Computed values

DFT (PBEsol) predicts that Ba₂TiRuO₆ (P4/mmm) has a magnetic moment of 0.07 Bohr magnetons per atom. PBE+D3(BJ) gives CaHBr (P4/nmm) (+2% equibiaxial strain in (001)) a minimum optical phonon frequency ω_min at the Γ point (imaginary modes negative) of 91.07 cm^-1. DFT (r2SCAN) predicts that ordered Ge₀.₇₅Si₀.₂₅ (P6₃mc) has a cell volume per atom of 22.1 Å3/atom. DFT (PBEsol) predicts that Li8SnO6 (R-3) has a cell volume per atom of 8.8 Å3/atom. Measurements on it find a volume of 8.77 Å³/atom (diffraction). HSE06@PBE predicts that Cs₂AgBiCl₆ double perovskite (Fm3̄m) (-3.6% equibiaxial strain in (111)) has a computed VBM–CBM gap of 2.76 eV. Measurements on unstrained Cs2AgBiCl6 (double perovskite, Fm-3m) find a band gap of 2.77 eV. DFT (PBEsol) gives Sr2MnWO6 (Fm-3m) (on the lattice of Sr2CuWO6) an electronic density of states near the Fermi level (within about 0.2 eV) of 0.312 states/eV per atom, a near-EF spin polarization of 19.64 % and a largest atomic spin magnetic moment of 3.498 μB. Measurements on unstrained Sr2MnWO6 (P21/c) find an ordered moment of 4.54 μB (for Mn, 2.4 K, neutron powder diffraction). SevenNet-0 (machine-learned potential) predicts that MnSe (R3̄m) (+1% equibiaxial strain in (112̄0)) has a cell volume per atom of 20.3 Å3/atom. When unstrained MnSe (P63mc) is measured, the volume is 24.70 Å³/atom (diffraction). DFT (LDA) gives Sr₂TiCoO₆ (P4/mmm) (under uniaxial strain of +4.5% in the [001] direction) an electronic density of states near the Fermi level (within about 0.2 eV) of 0.523 states/eV per atom and a near-EF spin polarization of -89.38 %. PET-MAD-S 1.6+D3(BJ) (machine-learned potential) predicts that TiSiC₂ (P6₃mc) (-1.6% equibiaxial strain in (112̄0)) has a cell volume per atom of 11.3 Å3/atom. DFT (LDA) gives Cd₂AsI (P6̄m2) an electronic density of states near the Fermi level (within about 0.2 eV) of 0.252 states/eV per atom and an average vF of 4.894 10⁵ m/s. DFT (PBE) gives LaNdCuO₄ (I4mm) (under uniaxial strain of -1.6% in the [110] direction) a magnetic moment of 0.40 Bohr magnetons per atom. DFT (PBEsol) gives NiMgTi₂O₆ (R3) a density ρ of 4.563 g cm⁻³, an average nearest-neighbor distance ⟨dNN⟩ of 1.900 Å, an a-axis lattice constant of 5.019 Å, a length of lattice vector c of 13.75 Å and an average Mg-site bond length (6 nearest neighbors) of 2.085 Å. DFT (PBEsol) gives Nb₅Ti₃N₈ (P2/m) (under uniaxial strain of -1% in the [010] direction) an a-axis lattice constant of 5.312 Å, a lattice parameter b of 3.016 Å, a length of lattice vector c of 10.18 Å, a density ρ of 7.462 g cm⁻³, an average nearest-neighbor distance ⟨dNN⟩ of 2.130 Å and a shortest Nb nearest-neighbour distance of 2.169 Å. revTPSS gives LaBiFe₂O₆ (R3) (nonmagnetic calculation) an electronic density of states near the Fermi level (within about 0.2 eV) of 1.299 states/eV per atom. DFT (LDA) predicts that ordered In₀.₅Ga₀.₅Sb (P3m1) (-1% equibiaxial strain in (0001)) has a minimum optical phonon frequency ω_min at the Γ point (imaginary modes negative) of 30.75 cm^-1. DFT (PBE) gives Al3PAs2 (P3m1) (on the lattice of Ga3PAs2) a computed VBM–CBM gap of 1.43 eV.